At the DFT-r2SCAN level, orthorhombic AlB₂N₃ in Imm2 (-1.5% uniaxial strain along [010]) shows a volume per atom of 7 Å³ per atom.
At the DFT-PBEsol level, Ta2AsP in R3m shows a ΔHf of -0.5 eV per atom.
According to PET-OMAD-S (machine-learned potential), TiAl3-type Pd3In in I4/mmm (+2% biaxial strain in the (110) plane) has a wavenumber of the lowest-lying optical phonon at the Brillouin zone centre (negative if imaginary) of 127.1 cm-1.
According to DFT-r2SCAN, rhombohedral Ca₃Sr₃GeS₈ in R-3m has a volume per atom of 26 Å³ per atom.
At the MACE-MPA-0 (machine-learned potential) level, tetragonal InYSbAsO₈ in I-4m2 shows a modulus of rigidity (Hill average) of 45.92 GPa, an E_VRH of 123.4 GPa, a second-order elastic constant C11 of 210.4 GPa, a second-order elastic constant C12 of 66.80 GPa, a second-order elastic constant C13 of 97.61 GPa and a second-order elastic constant C33 of 251.3 GPa.
At the DFT-r2SCAN level, tetragonal HfBa₄Ge₃O₁₂ in P4/mmm shows a θD^el of 554.9 K.
According to DFT-HSE06, tetragonal Al₃RuFe₂ in P4/mmm (remark: doubtful: it relaxed to a cell whose proportions differ from the given one's by over 8%) has a net spin moment of 0.9 μB per atom.
According to HSE06+D3, orthorhombic PNO₂F₆ in Cmmm (at 2 GPa) has a calculated energy gap of 5.5 eV.
At the DFT-PBEsol level, monoclinic Ga₂InNAs₂ in Cm shows a volume per atom of 20 Å³ per atom.
At the WC level, γ-Ge3N4 in Fd-3m (+3% uniaxial strain along [111], other dimensions held) shows a calculated lowest direct bandgap of 1.710 eV.
At the DFT-PBEsol level, monoclinic Pt₃PdSe₄ in C2/m shows a volume per atom of 19 Å³ per atom.
According to DFT-PBEsol, hexagonal LaY in P-6m2 has an orientationally averaged ρλ figure of merit of 11.10 10⁻¹⁶ Ω m², a ρ0λ within the basal plane of 11.81 10⁻¹⁶ Ω m², a ρ0λ along c of 9.904 10⁻¹⁶ Ω m², a Poisson's ratio (Hill) of 0.285, a longitudinal acoustic velocity (polycrystalline average) of 3.146 km/s and a transverse sound velocity vt of the polycrystalline aggregate of 1.724 km/s.
At the DFT-r2SCAN level, monoclinic YAcRb₂Se₄ in P2/m shows a wavenumber of the lowest-lying optical phonon at the Brillouin zone centre (negative if imaginary) of 53.84 cm-1, a mean electronic dielectric constant ε∞ of 4.653 and an orientationally averaged refractive index in the long-wavelength limit of 2.157.
At the DFT-r2SCAN level, infinite-layer SrCuO2 in P4/mmm (+2.25% uniaxial strain along [100]) shows a density of electronic states g(E) within roughly 0.2 eV on either side of the Fermi level of 0.177 states/eV per atom, an average vF of 6.822 10⁵ m/s, a strain energy per atom of 4.034 meV atom⁻¹ and a uniaxial stress σ (positive in tension) of 4.245 GPa.
At the rev-vdW-DF2 level, tetragonal NbTi₂B₂ in P4/mbm shows a density of electronic states g(E) within roughly 0.2 eV on either side of the Fermi level of 0.819 states/eV per atom.
According to HISS, rhombohedral SnIn₂CaO₆ in R3 has a wavenumber of the lowest-lying optical phonon at the Brillouin zone centre (negative if imaginary) of 141.4 cm-1.
At the DFT-PBEsol level, Y2Se3 in R-3c shows a θD^el of 223.1 K.
According to DFT-HSE06, monoclinic Bi₃Al₃Cd₂ZnTe₃ in Cm has a calculated energy gap of 0.7 eV.
At the DFT-PBEsol level, rhombohedral ordered SnS₀.₂₅Se₀.₇₅ in R-3m shows a volume per atom of 26 Å³ per atom.
According to r2SCAN+rVV10, rhombohedral CrCuSe₂ in R3m has a net spin moment of 0.8 μB per atom.
At the DFT-r2SCAN level, hexagonal Li₂Te in P6₃/mmc shows a volume per atom of 23 Å³ per atom. As measured, Li2Te (Fm-3m) has a volume of 22.93 Å³/atom (diffraction).
At the DFT-r2SCAN level, rhombohedral AlScO₃ in R3c shows a volume per atom of 10 Å³ per atom. Measurements on AlScO3 (Pnma) find a volume of 9.30 Å³/atom (283 K, diffraction).
According to PET-MAD-S 1.6 (machine-learned potential), monoclinic AlZn₃Sr₂ in Cm has a wavenumber of the lowest-lying optical phonon at the Brillouin zone centre (negative if imaginary) of 71.88 cm-1.
At the MN12-SX level, orthorhombic PtNiMoTa in Pmmm shows a calculated energy gap of 0.0 eV.